DFT results

Calculations on C12H12S4 (P21/c) (at p = 2 GPa) with TASK yield a computed lowest direct bandgap of 1.687 eV.
Calculations on Al3PAsSb (P3m1) (on the lattice of Ga3PAsSb) with DFT (r2SCAN) yield a computed lowest direct bandgap of 0.999 eV.
Calculations on Mn5Zn (Cmmm) with DFT (LDA) yield a magnetic moment per atom of 0.47 μ_B/atom.
Calculations on Hf4Fe3Rh (Pmmm) with DFT (LDA) yield a magnetic moment per atom of 0.07 μ_B/atom.
With DFT (r2SCAN), we obtain for BaAuSn3 (I4mm) (-2% isotropic strain within the (001) plane) an atomic volume of 28.0 Å3/atom. In experiments on unstrained BaAuSn3 (I4mm), the volume is 27.75 Å³/atom (293 K, diffraction).
Calculations on V2MoO8 (Cmm2) with PET-MAD-S 1.6 (machine-learned potential) yield an atomic volume of 13.3 Å3/atom. Measurements on V2MoO8 (Cmm2) find a volume of 13.18 Å³/atom (diffraction).
Calculations on Zn2Si2P3Sb (C2) with HSEsol yield a computed energy gap of 1.46 eV.
With rVV10, we obtain for C4H6N4O3Se2 (P-1) (-1.6% biaxial strain in the (100) plane) an electron effective mass m* of 3.03 mₑ.
With DFT (r2SCAN), we obtain for Al2Cu (I41/amd) a near-Fermi-level density of states (DOS, window half-width ≈ 0.2 eV) of 0.311 states/eV per atom.
Calculations on Mo2VS3Se3 (Cm) with PBEsol+DMFT yield a largest lasting magnetic moment of any d shell in the paramagnetic regime of 0.316 μB, a largest instantaneous d-electron local moment of 1.809 μB and a quasiparticle mass enhancement of 1.222.
Calculations on AuFeClBr3 (P1) with DFT (r2SCAN) yield a magnetic moment per atom of 0.00 μ_B/atom.
Calculations on BaLuP2O8 (P-3m1) (-2% isotropic strain within the (0001) plane) with HSE03+SOC yield a near-Fermi-level density of states (DOS, window half-width ≈ 0.4 eV) of 0.676 states/eV per atom, a ΔE vs. the undeformed cell of 5.479 meV per atom and a mean in-plane stress σ_∥ (positive = tensile) of -2.858 GPa.
With PBEsol+DMFT, we obtain for FeCSi (C2/m) (remark: not the ground state) a largest lasting magnetic moment of any d shell in the paramagnetic regime of 0.367 μB, a largest instantaneous d-electron local moment of 1.674 μB and a quasiparticle mass enhancement of 1.605.
With DFT-PBEsol, we obtain for Ag3Cu3Ga2 (Pmmm) a near-Fermi-level density of states (DOS, window half-width ≈ 0.2 eV) of 0.302 states/eV per atom.
Calculations on La2BiAs (P4/mmm) (at 1.5 GPa) with DFT-PBEsol yield an atomic volume of 31.2 Å3/atom.
Calculations on MgGeO3 (P21/m) with r2SCAN+D3(BJ) yield an electron effective mass m* of 0.38 mₑ.
Calculations on La3Pd4Pb4 (Immm) with hybrid DFT (HSE06) yield an atomic volume of 25.4 Å3/atom.
Calculations on Cr2Hf2C3 (R3m) (-1% isotropic strain within the (10-10) plane) with DFT-PBEsol yield a ΔE vs. the undeformed cell of 2.944 meV per atom and a mean in-plane stress σ_∥ (positive = tensile) of -4.176 GPa.
Calculations on MgZrPt4Ga2 (Amm2) (+1% biaxial strain in the (001) plane) with SCAN+rVV10 yield a near-Fermi-level density of states (DOS, window half-width ≈ 0.2 eV) of 0.332 states/eV per atom.
Calculations on BaNiO3 (P63mc) (+2.25% isotropic strain within the (0001) plane) with DFT-PBEsol yield an ε_zz (z normal to the (0001) plane) of -0.434 %.
With DFT-PBEsol, we obtain for Sc2Mn3Ga (R-3m) (at 5 GPa) an atomic volume of 13.7 Å3/atom.
With DFT-PBEsol, we obtain for Pd2BiTe (P-6m2) (under uniaxial strain of -1.2% in the [1-100] direction) a computed energy gap of 0.00 eV.
Calculations on Y6Ir3CoNi2Zn3 (Imm2) (under uniaxial strain of -2.25% in the [001] direction) with DFT (LDA) yield a near-Fermi-level density of states (DOS, window half-width ≈ 0.4 eV) of 0.689 states/eV per atom.
With DFT (r2SCAN), we obtain for HfCo3B2 (P6/mmm) an atomic volume of 10.0 Å3/atom. In the lab, it shows a volume of 10.27 Å³/atom (diffraction).
With HSEsol, we obtain for ordered In0.8Al0.2P0.8Sb0.2 (Imm2) (at p = 1 GPa) an absorption edge at α = 10 μm⁻¹ of 2.519 eV, a spectral reflectance at 589 nm of 30.84 %, a refractive index at a wavelength of 589 nm of 3.476, a refractive index at a wavelength of 193 nm of 1.409 and an imaginary part of the refractive index at 193 nm of 2.608.
With AM05, we obtain for Hf2TaVCr8 (P-4m2) an atomic volume of 13.4 Å3/atom.
Calculations on C4H12CuN2O6 (C2/c) with rVV10 (remark: without LO-TO splitting) yield a maximum zone-center phonon frequency (no LO-TO splitting) of 3379 1/cm.
With r2SCAN+rVV10, we obtain for InB3P4 (P3m1) a near-Fermi-level density of states (DOS, window half-width ≈ 0.2 eV) of 0.160 states/eV per atom.
With DFT-PBEsol, we obtain for ordered RbGeP0.5As0.5 (P3m1) a length of lattice vector a of 3.844 Å, a c lattice constant of 12.81 Å, a volumetric mass density of 4.276 g/cm^3 and a mean distance to the closest neighbouring atom of 2.784 Å.
With hybrid DFT (HSE06), we obtain for ordered Ta0.5Nb0.5Co2 (P-3m1) (P-3m1 site ordering, fraction of unlike pairs = 38%) (remark: doubtful: it includes the strain energy of another functional's geometry) a ΔE_f of -0.07 eV per atom.
With DFT (LDA), we obtain for Sc4Ir2Tl (R-3m) a near-Fermi-level density of states (DOS, window half-width ≈ 0.2 eV) of 0.586 states/eV per atom.
Calculations on Fe4Pt5Ni (P4/mmm) (at p = 1.5 GPa) with DFT (r2SCAN) yield a length of lattice vector a of 2.721 Å, a c lattice constant of 18.46 Å, a volumetric mass density of 15.28 g/cm^3 and a mean distance to the closest neighbouring atom of 2.662 Å.